Simulation summary

When the (100) facet of orthorhombic Co2NiSi6 (cobalt nickel silicide) (Immm) (3.8-Å-thick slab) is calculated with DFT (LDA), the electron work function is 4.89 eV.
We ran DFT-PBE on the (100) surface of ZnSnO3 (C2/m) (6.3 Å film) and found that its surface energy is 0.55 J m-2.
We ran DFT-r2SCAN on the (010) facet of monoclinic Sn2Sb2Te5 (Cm) (12.4-Å-thick slab) and found that its IP is 4.50 eV.
We ran DFT-HSE06 on the (11-20) surface of Ga3P2Sb (P3m1) (4.0 Å film) and found that its theoretical band gap is 2.32 eV. Experimentally, Ga3P2Sb (alloy, F-43m) has a band gap of 1.65 eV (film).